Calculated properties

compound, symmetry, case, observed, functional, remark, result
Sn2CSi5, Cmm2, -0.75% uniaxial strain along [010], -, PET-OMat-S (machine-learned potential), -, volume per atom 20.7 A^3/atom
Li2MgMnPd4, R-3m, -2.4% biaxial strain in the (0001) plane, -, DFT (PBE), -, calculated bandgap 0.00 eV
ordered In0.25Ga0.5Al0.25P, "Cm, #8", under biaxial strain of +1% in the (010) plane, -, HSE06@PBE, -, calculated Eg (direct) 2.038 eV
Ag2ZnGeH8, "P3m1, #156", -, -, AM05, -, density of states within about 0.4 eV of the Fermi energy 0.111 states/eV per atom
t-Se, -, -, volume 26.10 Å³/atom (diffraction), PBEsol+D3(BJ), doubtful: it relaxed to a cell whose proportions differ from the given one's by over 8%, volume per atom 22.3 A^3/atom
GaTe, -, "2D sheet, +2% in-plane uniaxial strain perpendicular to the shortest lattice vector", -, HSE06@PBE, -, electron affinity 3.16 eV
ordered Sc0.5In0.5N, "R-3m, #166", "(0001) plane strained biaxially by +2%, remaining dimensions unchanged", -, DFT (PBE), -, "average in-plane normal stress (+ tensile, − compressive) 8.371 GPa"
CuVGe2O6, "C2/c, #15", -, -, PBE+U, -, unit-cell parameter a 9.963 Å; unit cell dimension b 9.196 Å; unit-cell parameter c 5.467 Å; angle β between the conventional lattice vectors a and c 107.1 deg